{"compound": "TiSi", "system": "(010) film, about 9 Å thick, with Al for the outermost Si", "method": "PBE", "E_vac − EF [eV]": 4.21}
{"compound": "ZrPtSi (010) surface", "space_group": "Pnma", "system": "slab thickness = 5.9 Å", "method": "PBE", "E_vac − EF [eV]": 4.40}
{"compound": "ZnSnN2 (zinc tin nitride)", "space_group": "P-6m2", "system": "(11-20) surface plane, slab thickness = 3.6 Å", "lab value": "ZnSnN2 (Pna21): work function 4.04 eV (film, (001) face, UPS)", "method": "PBE+D3", "E_vac − EF [eV]": 4.43}
{"compound": "SnGe (100) surface", "space_group": "Fmmm", "system": "slab thickness = 11.0 Å", "method": "r2SCAN+SOC", "E_vac − EF [eV]": 4.23}